* Bi3SbTe6, sheet: HSE06 ionization potential 5.57 eV
* rhombohedral CuNbO3 [R-3]: PBEsol volume 11.1 Å³/atom [measured: CuNbO3 (C2/m): volume 13.54 Å³/atom (diffraction)]
* hexagonal ScAl2N3 [P6_3mc], +1.12% shear strain between [1-100] and [11-20]: PBEsol (remark: without LO-TO splitting) highest zone-center phonon 809 cm-1
* delta2-molybdenum mononitride: LDA density of states within about 0.2 eV of the Fermi level 0.782 states/eV per atom, mean Fermi velocity 3.728 10⁵ m/s
* tetragonal WGeSi [I4mm], at 6 GPa: PBEsol calculated band gap 0.00 eV
* monoclinic In3Al2BN6 [Cm]: HSE06@PBE calculated band gap 2.01 eV
* orthorhombic Ta2WMoC4 [Amm2]: PBEsol elastic Debye temperature 580.9 K
* orthorhombic Ge2CO6 [C222]: PET-OMat-S+D3(BJ) (machine-learned potential) volume 13.2 Å³/atom